First-principles data

Calculations on A15 V3Au (space group Pm-3n) (ε_biax = -2.4% in the (001) plane) with HSE06 (remark: without LO-TO splitting) yield a highest zone-center phonon of 306 cm⁻¹. With HSE06, we obtain for Zr3Ti3Mn2CoPd3 (space group Cmm2) a calculated band gap of 0.0 eV. Calculations on RbY2InS4 (space group P-6m2) (ε_biax = +2% in the (11-20) plane) with TASK yield a calculated band gap of 2.7 eV. With r2SCAN, we obtain for CsNaTa2O6 (space group Fm-3m) a formation energy of -2.7 eV per atom. With HSE06, we obtain for SnCdS2 (space group P3m1) a calculated band gap of 1.6 eV. With r2SCAN, we obtain for Mg3Ti2 (space group R-3m) (lattice fixed to that of Mg3Hf2) a density of states within about 0.2 eV of the Fermi level of 0.724 states/eV per atom. Calculations on In3Al2P4Sb (space group R3m) (on the lattice of In3Al2As4Sb) with HSE03 yield a calculated band gap of 0.0 eV. Calculations on MgRhSb (space group F-43m) with PET-OMat-S (machine-learned potential) yield a formation energy of -0.5 eV per atom. With r2SCAN, we obtain for SrAg2GaSn (space group Imm2) a bulk modulus of 58 GPa. With HSE06, we obtain for 10H-SiC (space group P3m1) (ε_biax = +1% in the (10-10) plane) a calculated band gap of 2.8 eV. In experiments on unstrained SiC (6H), the band gap is 3.0 eV (indirect, approximate). Calculations on MgZr3N (space group Pmmm) (-1.2% biaxial strain in the (100) plane) with r2SCAN yield a volume of 19 Å³ per atom. With r2SCAN, we obtain for K2S2O5 (space group P2_1/m) a volume of 18 Å³ per atom. As measured, it has a volume of 17.50 Å³/atom (diffraction). Calculations on W with PBEsol yield a density of states within about 0.2 eV of the Fermi level of 0.464 states/eV per atom, a mean Fermi velocity of 8.192 10⁵ m/s, a Drude plasma energy (mean over directions) of 7.788 eV and a resistivity times mean free path, ρλ (mean over directions) of 7.986 10⁻¹⁶ Ω m². As measured, it has a plasma energy of 6.2 eV (295 K, Drude fit). As measured, W (Im-3m) has a product of resistivity and mean free path of 10.1 10⁻¹⁶ Ω m² (film, by Fuchs' model, Fuchs-Sondheimer fit of resistivity against thickness). With HSE06, we obtain for FrCsAgScCl6 (space group F-43m) a calculated smallest direct gap of 4.997 eV. Calculations on LiMg2GaS4 (space group I-42m) with B3LYP yield a calculated smallest direct gap of 4.741 eV. Calculations on Cu2GaIn3 (space group P-4m2) with GAM yield a formation energy of 0.1 eV per atom. With r2SCAN+D4, we obtain for Li2RbPSe3S (space group Cm) a hole mass (harmonic mean over directions) of 1.172 m_e, a highest zone-centre vibration of the computed cell of 522.9 cm⁻¹ and an energy of mixing from Li2RbPS4 and Li2RbPSe4 in the I-42m structure of 2.430 meV/atom. With BEEF-vdW, we obtain for Cd2HgS2Te (space group P3m1) a formation energy of -0.4 eV per atom. With PET-OMat-S (machine-learned potential), we obtain for Ti3PdAg2 (space group P4/mmm) a shear modulus (Hill average) of 39.54 GPa, a Young's modulus (Hill average) of 106.1 GPa, an elastic constant C11 of 147.7 GPa, an elastic constant C12 of 85.27 GPa, an elastic constant C13 of 95.68 GPa and an elastic constant C33 of 164.3 GPa. With HSE06, we obtain for Cs2Mg2Si2O7 (space group P-31m) (remark: without LO-TO splitting) a highest zone-center phonon of 869 cm⁻¹. With r2SCAN, we obtain for AlB4N5 (space group Imm2) (remark: doubtful) an electron effective mass of 0.40 electron masses. With LDA, we obtain for Al6AsN5 (space group P31m) (remark: doubtful) a hole mass (harmonic mean over directions) of 1.587 m_e. With PBEsol, we obtain for ScRh2NiB (space group P4/mmm) (-1.5% biaxial strain in the (110) plane) (remark: without LO-TO splitting) a highest zone-center phonon of 686 cm⁻¹. With r2SCAN, we obtain for TiRhCuGa (space group F-43m) (ε_biax = -1.2% in the (111) plane) (remark: without LO-TO splitting) a highest zone-center phonon of 252 cm⁻¹. Calculations on Ba3Al4O9 (space group R-3m) with r2SCAN+rVV10 (remark: doubtful: it includes the strain energy of another functional's geometry) yield a formation energy of -3.2 eV per atom. With TASK, we obtain for Mo2GaC MAX phase (space group P6_3/mmc) (ε_biax = +2% in the (0001) plane, all other strains zero) a density of states within about 0.2 eV of the Fermi level of 0.536 states/eV per atom. Calculations on Hf3Zn (space group P4/mmm) with HSE06 yield a density of states within about 0.2 eV of the Fermi level of 0.677 states/eV per atom, a mean Fermi velocity of 3.805 10⁵ m/s, a shear modulus (Hill average) of 62.73 GPa, a Young's modulus (Hill average) of 158.6 GPa, an elastic constant C11 of 193.9 GPa and an elastic constant C12 of 53.48 GPa. Calculations on GeSiC2 (space group R3m) (at a pressure of 20 GPa) with LDA yield a volume of 10 Å³ per atom. With PBEsol, we obtain for Y3Zn2In (space group P4/mmm) a density of states within about 0.2 eV of the Fermi level of 0.878 states/eV per atom, a shear modulus (Hill average) of 35.34 GPa, a Young's modulus (Hill average) of 89.97 GPa, an elastic constant C11 of 94.08 GPa, an elastic constant C12 of 46.51 GPa and an elastic constant C13 of 55.84 GPa. With RS-DDH, we obtain for Cs2SeBr6 (space group Fm-3m) a calculated smallest direct gap of 3.463 eV. With PBEsol, we obtain for LaTaNi2Ge2 (space group P-3m1) a lowest optical phonon at the zone centre (negative if imaginary) of 100.3 cm⁻¹, a resistivity from phonons at 300 K (in the basal plane) of 49.80 μΩ cm, a resistivity from phonons at 300 K (along c) of 88.62 μΩ cm, an electron-phonon coupling constant λ of 0.551 and an electrons' mean free path at 300 K of 2.756 nm. With r2SCAN, we obtain for cubic KTaO3 (P4mm before relaxation) (remark: without LO-TO splitting) a highest zone-center phonon of 536 cm⁻¹. Experimentally, KTaO3 (Pm-3m) has a highest zone-centre phonon of 546 cm⁻¹ (single crystal, 300 K, hyper-Raman scattering).